Computed values

| compound | space group | observed | functional | result |
|---|---|---|---|---|
| LaTaO4 (lanthanum tantalum oxide) | C2/c, No. 15 | LaTaO4 (Cmc21): volume = 13.63 Å³/atom (diffraction) | HSE06 hybrid DFT | volume 13.8 Å³/atom |
| HgS3SnTe2Zn3 | Cm, No. 8 | - | r2SCAN+rVV10 | electron effective mass 0.63 m_e |